Calculated properties

When ordered ZnSe0.2Te0.8(100) (Imm2) (film thickness 8.5 Å) is calculated with PBE+D3, the electron affinity χ is 2.98 eV.
We ran LDA on a 2D sheet of GeBiSbSe4 (R3m) (number of layers: 1) (remark: doubtful) and found that its electron affinity χ is 5.18 eV.
As measured, the (110) surface of ZnSe (F-43m) has an electron affinity of 4.12 eV ((110) face, photoemission ionisation energy minus band gap). We ran HSE06 on the (110) surface of zinc-blende ZnSe (F-43m) (16.2 Å film) and found that its electron affinity χ is 3.72 eV.
We ran PBEsol on the (11-20) surface of PbSnSTe (R3m) (8.6 Å film) and found that its electron affinity χ is 3.73 eV.
When the (110) surface of InBi (F-43m) (9.5 Å film) is calculated with LDA, the electron affinity χ is 4.08 eV.
When the (11-20) surface of Ga2AlBAs4 (P3m1) (5.8 Å film) is calculated with PBEsol, the electron affinity χ is 4.90 eV.
When a (001) thin film of AlN (aluminum nitride) (ca. 8 Å thick) is calculated with r2SCAN, the electron affinity χ is 1.12 eV.
When the (11-20) surface of Mg2HgZnTe4 (R3m) (6.9 Å film) is calculated with PBE, the electron affinity χ is 3.77 eV.
When a (11-20) film of BAlN2 (about 9 Å thick (on the ordered crystal's own axes)) is calculated with r²SCAN+rVV10, the electron affinity χ is 2.26 eV.
When zincblende BP(110) (F-43m) (film thickness 8.0 Å) is calculated with HSE06@PBE, the electron affinity χ is 4.71 eV.
We ran PBE+D3(BJ) on a sheet of TiSn2S6 (C2/m) (1 layer) and found that its electron affinity χ is 5.79 eV.
We ran PBE on ordered AlP0.5As0.5(11-20) (P3m1) (film thickness 6.0 Å) and found that its electron affinity χ is 4.46 eV.
When TiSiO4(010) (Cmmm) (film thickness 15.9 Å) is calculated with SCAN, the electron affinity χ is 6.64 eV.
We ran LDA on ordered CdSe0.2Te0.8(010) (R3m) (film thickness 6.8 Å) and found that its electron affinity χ is 4.12 eV.
We ran PBEsol on a 2D sheet of ordered WS1.5Se0.5 (Cm) (3 layers thick) (remark: doubtful) and found that its electron affinity χ is 3.74 eV.
We ran HSE06@PBE on InAl2AsSb2(100) (I-4m2) (film thickness 8.6 Å) and found that its electron affinity χ is 3.81 eV.
We ran PBE+D3(BJ) on the (001) surface of Mg2ZnO3 (Immm) (13.6 Å film) and found that its electron affinity χ is 2.95 eV.
When HfO2 (phase not stated) is measured, the electron affinity is 2.5 eV. When ferroelectric orthorhombic HfO2(100) (film thickness 5.2 Å) is calculated with AM05, the electron affinity χ is 3.13 eV.
When ZrO2 (phase not stated) is measured, the electron affinity is 2.4 eV. When polar orthorhombic ZrO2(100) (film thickness 7.9 Å) is calculated with r2SCAN, the electron affinity χ is 3.54 eV.
We ran PBEsol on β-Ag2Te(010) (P21/c) (film thickness 6.6 Å) and found that its electron affinity χ is 4.37 eV.
We ran rev-vdW-DF2 on LiSbSe2(010) (P21/m) (film thickness 14.4 Å) and found that its electron affinity χ is 4.81 eV.
We ran PBE on the (100) surface of KNaSe (potassium sodium selenide) (Pnma) (film thickness 8.1 Å) and found that its electron affinity χ is 1.80 eV.
When LaGeSi(100) (I-4m2) (film thickness 4.3 Å) is calculated with PBE, the electron affinity χ is 3.01 eV.
We ran HSE03 on a 2D sheet of Sc2Ge2S5 (P-3m1) (number of layers: 1) and found that its electron affinity χ is 4.87 eV.